TaNbBi2 (Pc) was studied in PET-OMAD-S (machine-learned potential) (remark: without LO-TO splitting), where its ω_max(Γ) equals 219 cm⁻¹.

In the lab, unstrained HfO2 (P21/c) shows a band gap of 5.9 eV. Within HSE06@PBE, rutile hafnium oxide (-2% biaxial strain in the (001) plane) is found to have a computed E_gap of 5.9 eV.

Measurements on ZnTe (P63mc) find a volume of 27.59 Å³/atom (diffraction). hexagonal zinc telluride (No. 186) was studied in PBE+D3(BJ), where its V/N equals 28 Å³ per atom.

Within GGA-PBE, Al5NP3As (No. 8) is found to have an E_form of -0.6 eV per atom.

ordered MoS1.5Se0.5 (No. 11) was studied in rev-vdW-DF2, where its energy difference ΔE with respect to the Pmm2 ordered configuration equals -0.603 meV atom⁻¹.

Within GGA-PBEsol, ordered Sc0.25Ga0.25Al0.5N (No. 8) (-4.5% uniaxial strain along [010], other dimensions held) is found to have an average distance from each atom to its closest neighbor of 1.896 Å, a shortest Sc–neighbor distance in the first coordination shell of 1.989 Å and a maximum first-shell bond length around scandium of 2.062 Å.

TaNb3V2C6 (C2/m) was studied in PET-MAD-S 1.6 (machine-learned potential), where its V/N equals 11 Å³ per atom.

ordered WSe1.5Te0.5 (No. 156) was studied in PBE+D3(BJ), where its E_form equals -0.4 eV per atom.

Within GGA-PBE, LiIr (P-6m2) (remark: doubtful) is found to have a mean carrier speed at the Fermi energy of 3.805 10⁵ m/s and a ρλ product along [001] of 846.9 10⁻¹⁶ Ω m².

vacancy-ordered double perovskite cesium hexachloromolybdate(IV) (No. 225) was studied in MACE-MPA-0 (machine-learned potential), where its GH equals 3.41 GPa, its Young's modulus E in the Hill approximation equals 8.52 GPa, its C11 equals 11.00 GPa, its C12 equals 2.99 GPa, its C44 equals 3.06 GPa and its Poisson's ratio (Hill) equals 0.249.

RhPtNi3Al10 (No. 6) was studied in MACE-MPA-0 (machine-learned potential), where its GH equals 56.66 GPa and its Young's modulus E in the Hill approximation equals 147.6 GPa.

In experiments on NiO (Fm-3m), the longitudinal speed of sound is 6.6 km/s (293 K), the transverse speed of sound is 3.68 km/s (293 K) and the Debye temperature is 579 K (298 K, from elastic constants, sound velocities). nickel oxide (No. 225) was studied in rigid-ion Morse (force field) (remark: not the ground state), where its longitudinal sound speed in the polycrystalline material equals 7.207 km/s, its shear sound speed (polycrystalline) equals 4.161 km/s and its elastic Debye temperature θD equals 656.5 K.

Within MEAM (force field), CoCu (No. 65) (remark: doubtful: it relaxed to a cell whose proportions differ from the given one's by over 8%) is found to have a V/N of 12 Å³ per atom.

bismuth monobromide (No. 12) was studied in r²SCAN+D3(BJ), where its me* equals 0.22 m_0.

Experiment gives unstrained SnSb2Te4 (R-3m) a = 4.298, c = 41.57 Å (X-ray diffraction). Experiment gives unstrained SnSb2Te4 (trigonal, R-3m) a density of 6.493 g/cm³ (calculated from lattice parameters). Within rev-vdW-DF2, SnSb2Te4 (R-3m) (+1.6% biaxial strain in the (0001) plane) is found to have a lattice constant a of 4.436 Å, a unit-cell edge length c of 40.75 Å, a crystallographic density Dx of 6.260 g/cc, an average distance from each atom to its closest neighbor of 3.100 Å, a shortest Te–neighbor distance in the first coordination shell of 3.047 Å and a maximum first-shell bond length around tellurium of 3.216 Å.

Ge2SeSO6 (No. 6) was studied in SCAN, where its computed E_gap equals 3.1 eV.

Within GGA-PBEsol, MnFeCo2Ni4 (C2/m) (-3.6% uniaxial strain along [001], other dimensions held) is found to have a magnetization M of 1.2 μB per atom.

Pr7Co4Pb13 (P4/m) was studied in GGA-PBE, where its lattice constant a equals 11.77 Å and its unit-cell edge length c equals 4.661 Å.

Within GGA-PBEsol, ordered In0.25Ga0.25Al0.5P (No. 8) is found to have a V/N of 22 Å³ per atom.

Ag2Ni3SbO8 (No. 166) was studied in CHGNet 0.3.0 (machine-learned potential), where its frequency of the lowest Γ-point optical mode (negative values denote imaginary frequencies) equals -333.9 cm⁻¹.

Within MACE-MPA-0 (machine-learned potential), RuNiPtAl2 (No. 107) (remark: without LO-TO splitting) is found to have an ω_max(Γ) of 333 cm⁻¹.

Within GGA-PBEsol, Sc3InN4 (P4/mmm) is found to have a computed E_gap of 0.2 eV.

Within PET-MAD-S 1.6 (machine-learned potential), AgCu2Sn (R-3m) (remark: without LO-TO splitting) is found to have an ω_max(Γ) of 170 cm⁻¹.

In the lab, Nb3Sb (Pm-3n) shows a volume of 18.19 Å³/atom (diffraction). Nb3Sb (No. 223) was studied in r²SCAN, where its V/N equals 18 Å³ per atom.

Cs2PtH6 (No. 225) was studied in MACE-MPA-0 (machine-learned potential), where its GH equals 7.94 GPa, its Young's modulus E in the Hill approximation equals 20.76 GPa, its C11 equals 29.23 GPa, its C12 equals 12.36 GPa, its C44 equals 7.62 GPa and its Poisson's ratio (Hill) equals 0.308.

Na2Mn2AsSb (P4mm) (-2.4% uniaxial strain along [110]) was studied in GGA-PBEsol, where its average Poisson strain equals 0.595 %.

Fe2AsBr (No. 187) (spins ferromagnetic) was studied in GGA-PBEsol, where its magnetization M equals 0.9 μB per atom.

Within GFN1-xTB (tight binding), Mo3SnS8 (No. 187) (-0.5% biaxial strain in the (0001) plane) is found to have a computed direct band gap of 1.155 eV.

RuMo3Si8 (No. 65) (-2% uniaxial strain along [010]) was studied in GGA-PBEsol, where its V/N equals 15 Å³ per atom.

When unstrained TiO2 (P42/mnm) is measured, the volume is 10.41 Å³/atom (diffraction). titanium dioxide (No. 227) (+1.2% biaxial strain in the (001) plane) was studied in MACE-MPA-0 (machine-learned potential), where its V/N equals 25 Å³ per atom.

Experiment gives unstrained GeTe (Fm-3m) a volume of 26.81 Å³/atom (diffraction). alpha-germanium telluride (+0.75% biaxial strain in the (0001) plane) was studied in GGA-PBE, where its V/N equals 28 Å³ per atom.

Experimentally, unstrained TiAl2 (Cmmm) has a volume of 16.09 Å³/atom (diffraction). h-TiAl2 (-1.5% biaxial strain in the (001) plane) was studied in EAM (force field), where its V/N equals 17 Å³ per atom.